Calculated properties

At the PBEsol+DMFT level, a V$_4$InC$_2$Sb(11-20) slab [P-6m2, No. 187] (4.6 Å thin film) shows a largest persistent d-electron local moment in the paramagnet of 0.306 Bohr magnetons, a max. d-shell μ$_{inst}$ of 1.857 Bohr magnetons and a m*/m$_{band}$ of 1.238.

At the HSE06 hybrid DFT level, ordered Cd$_{0.2}$Zn$_{0.8}$S [Imm2, No. 44] shows a cell parameter a of 3.888 Å, a b lattice parameter of 19.53 Å, a lattice constant c of 5.520 Å, a density of 4.233 g/cm^3, an avg. NN distance r$_{NN}$ of 2.367 Å and a smallest interatomic separation of 2.347 Å.

According to HSE12s, a 2D sheet of cobalt chloride (CoCl$_3$) [R-3, No. 148] (number of layers: 2) has a CBM depth below vacuum of 4.74 eV.

According to HSE06 hybrid DFT, N substituting for O (site 4 of 4) in GdBiO3 [Cm] (16.7% N) (remark: doubtful) has a computed width of the largest electronic gap close to E$_F$ of 2.170 eV. In the lab, undoped GdBiO3 (fluorite-type cubic, Fm-3m) shows a band gap of 2.25 eV (powder, UV-Vis diffuse reflectance).

At the TM level, a (0 1 0)-oriented surface of tantalum iron germanide (TaFeGe) [Pnma, No. 62] (3.8 Å thin film) (remark: doubtful: it includes the strain energy of another functional's geometry) shows a surface energy γ of 2.44 J/m2.

At the r2SCAN meta-GGA level, a (0 1 0)-oriented surface of Ba$_2$Pt$_2$In intermetallic [C2/c, No. 15] (6.2 Å thin film) shows a work function Φ of 2.43 eV.

At the N12 level, a neutral vacancy on the Si sublattice (site 1 of 2) in BaSr$_2$Mn$_2$Si$_4$O$_{14}$ [C2, No. 5] (46-atom cell, chemical potentials of the pure elements) (remark: doubtful: it includes the strain energy of another functional's geometry) shows an E$_{form}$ of 8.56 eV.

At the vdW-DF-C09 level, a sheet of MgPb2I6 [C2/m] (1 layer) (remark: doubtful: it includes the strain energy of another functional's geometry) shows a formation energy per atom of -1.11 eV atom⁻¹.

At the r2SCAN+rVV10 level, a 2D sheet of ZrPt$_2$Se$_5$Te [Cm, No. 8] (1-layer) (remark: doubtful) shows an ionization potential of 5.38 eV.

At the r2SCAN meta-GGA level, a Cd substitutional on Ta (3-fold site) in hexagonal perovskite Ba$_5$Ta$_4$O$_{15}$ (1/4 substitution) shows a cell parameter a of 5.807 Å, a lattice constant c of 12.08 Å, a mean distance between the dopant and its 3 nearest neighbours of 2.259 Å and a ΔV$_{atom}$/V$_{atom}$ of 2.237 %.

At the r2SCAN meta-GGA level, a Ni substitutional on Si in zincblende Si$_{0.5}$Ge$_{0.5}$ (1/27 substitution) (remark: doubtful) shows a net spin magnetisation per cell of 0.250 Bohr magnetons and a maximum site-projected spin moment of 0.094 Bohr magnetons.

At the DFT-LDA level, an I substitutional on Te (next to 1 Cd and 3 Hg) in ordered Cd$_{0.75}$Hg$_{0.25}$S$_{0.5}$Te$_{0.5}$ [R3m, No. 160] (1/8 substitution) (remark: doubtful: it includes the strain energy of another functional's geometry) shows a substitution energy of -0.18 eV.

According to r2SCAN+SOC, CaLaAl2Si2 [C2/m] has a computed energy band gap of 0.00 eV.

According to DFT-LDA, a 2D sheet of tin arsenide (SnAs) [R3m, No. 160] (number of layers: 2) has a CBM depth below vacuum of 4.46 eV.

According to r2SCAN meta-GGA, a neutral Ag-on-Ga antisite in BaMg2AgGa [I4mm] (25-atom cell) has a density of states within about 0.4 eV of the Fermi energy of 0.615 states/eV per atom.

At the DD-r2SCANH level, neutral antisite Ti on the La sublattice in sodium lanthanum titanium oxide (NaLaTi$_2$O$_6$) [R3, No. 146] (calculated in a cell of 40 atoms) shows a computed gap between the highest occupied and lowest unoccupied levels of 2.268 eV, a net spin magnetisation per cell of 1 Bohr magnetons and a maximum site-projected spin moment of 0.655 Bohr magnetons.

At the BEEF-vdW level, neutral antisite Cu on the Se sublattice (3-fold site) in platinum copper selenide (Pt$_4$CuSe$_8$) [R-3m, No. 166] (26-atom cell, chemical potentials of the pure elements) (remark: doubtful: it includes the strain energy of another functional's geometry) shows an E$_{form}$ of 1.79 eV.

At the r2SCAN meta-GGA level, Pt$_2$PdNi$_6$ intermetallic [P4$_2$/mnm, No. 136] shows a cell parameter a of 7.699 Å and a lattice constant c of 3.722 Å.

At the DFT (PBEsol) level, Na2O [P-3m1] (remark: doubtful) shows a lattice constant c of 4.871 Å.

According to mBEEF, a (11-20)-oriented surface of strontium ruthenium osmium oxide (SrRuOsO$_6$) [P312, No. 149] (5.3 Å thin film) has a computed energy band gap of 0.52 eV.

According to r2SCAN meta-GGA, B substituting for C (site 2 of 2) in CsCaCO3F [P-62m] (1 in 6) has a substitution energy of -0.23 eV.

According to DFT-LDA, an Al substitutional on Ti in ordered Zr$_{0.5}$Ti$_{0.5}$Se$_{0.5}$Te$_{1.5}$ [Pm, No. 6] (1/4 substitution) (remark: doubtful: it includes the strain energy of another functional's geometry) has a substitution energy of 1.61 eV.

At the MACE-MPA-0 (machine-learned potential) level, the (10-10) surface of ScNiSn [P-62m] (12.3 Å film) shows a surface energy γ of 1.36 J/m2.

At the r2SCAN+rVV10 level, a (0 0 1)-oriented surface of calcium cobalt fluoride (CaCoF$_4$) [I4$_1$/a, No. 88] (5.5 Å thin film) shows a magnetization M of 0.50 Bohr magnetons per atom.

According to PET-OMat-S (machine-learned potential), a (1 0 1)-oriented surface of niobium tungsten silicide (Nb$_4$WSi$_3$) [I4/mcm, No. 140] (9.0 Å thin film) has a surface energy γ of 2.27 J/m2.

At the HSE06 hybrid DFT level, RuIr5 [Cmmm] shows a computed energy band gap of 0.00 eV.

At the HISS level, neutral interstitial C in scandium oxide (Sc$_3$O) [P6$_3$/mcm, No. 193] (calculated in a cell of 24 atoms) shows a density of states within about 0.4 eV of the Fermi energy of 0.647 states/eV per atom.

According to SOGGA, a neutral vacancy on the P sublattice (next to 2 Ga and 2 In) in ordered In$_{0.8}$Ga$_{0.2}$P$_{0.6}$Sb$_{0.4}$ [I-4m2, No. 119] (calculated in a cell of 30 atoms) has a computed gap between the highest occupied and lowest unoccupied levels of 0.000 eV.

According to HSE06 hybrid DFT, neutral antisite In on the Sr sublattice in strontium copper indium sulfide (SrCuInS$_3$) [Cmcm, No. 63] (36-atom cell, chemical potentials of the pure elements) (remark: doubtful: it includes the strain energy of another functional's geometry) has an E$_{form}$ of 4.62 eV.

According to r2SCAN+rVV10, a Fe substitutional on Ge in ScGeNbO$_6$ [P4$_2$nm, No. 102] (doped with 25% iron) has a computed gap between the highest occupied and lowest unoccupied levels of 0.458 eV.

At the HSE06 hybrid DFT level, a neutral vacancy on the In sublattice in YInGeS$_4$ [P2$_1$, No. 4] (28-atom cell, chemical potentials of the pure elements) (remark: doubtful: it includes the strain energy of another functional's geometry) shows an E$_{form}$ of 1.21 eV.

According to r2SCAN meta-GGA, rubidium tin iodide (Rb$_2$SnI$_6$) [P2$_1$/c, No. 14] has a volume per atom of 44.4 Å³ per atom. Measurements on Rb2SnI6 (Fm-3m) find a volume of 43.36 Å³/atom (diffraction).